[DFT-LDA] Ga2AsCl in Pmn21, (100)-oriented surface, film thickness 6.0 Å: electron affinity (EA) = 4.81 eV
[DFT (PBEsol)] lithium orthogermanate (Li4GeO4) in Cmcm, vanadium-on-Ge substitution, sublattice concentration 1/4: unit-cell parameter a = 7.822 Å, unit cell dimension b = 7.282 Å, c-axis lattice parameter = 6.069 Å, average distance from the dopant site to its 4 nearest neighbors = 1.796 Å, lattice volume change on a per-atom basis = 0.286 %
[DFT (PBE)] W2Nb in I4/mmm, neutral antisite W on the Nb sublattice (W(Nb)), biaxially strained by -1.6% in the (001) plane, cell of 27 atoms: DOS near EF (about ±0.4 eV) = 0.423 states/eV per atom
[PBE+D3(BJ)] rock-salt NaCl in Fm-3m: atomic volume = 21.6 Å3/atom [experimental value: volume 21.99 Å³/atom (293 K, diffraction)]